| formula | symmetry | experiment | theory | K0 [GPa] |
|---|---|---|---|---|
| LuCuO2 | P63/mmc | - | r2SCAN | 136 |
| Li3CrO4 | Pmn21 | - | r2SCAN+U | 70 |
| Sr2Cu2ZnO2S2 | I4/mmm | - | PBEsol | 90 |
| FeSb3 skutterudite | - | bulk modulus = 86 GPa (skutterudite (CoAs3 type), powder, high-pressure XRD) | r2SCAN | 72 |
| Ac2Hg5 | Ibam | - | r2SCAN | 53 |
| YNiIr2Si2 | Imma | - | r2SCAN | 200 |
| Sr3HgN | Pm-3m | - | r2SCAN | 42 |
| Mn3Ni | P63/mmc | - | r2SCAN | 114 |
| MAX-phase Ti2GaN | - | bulk modulus = 189 GPa (anvil cell compression) | r2SCAN | 172 |
| Sc4ZrN4 | C2/m | - | r2SCAN | 177 |
| Sc3Ga5O12 | Pm | - | r2SCAN | 164 |
| NaCrSi2O6 | C2/c | bulk modulus = 127.5 GPa (single crystal, single-crystal X-ray P-V data to 9.28 GPa) | r2SCAN+U | 133 |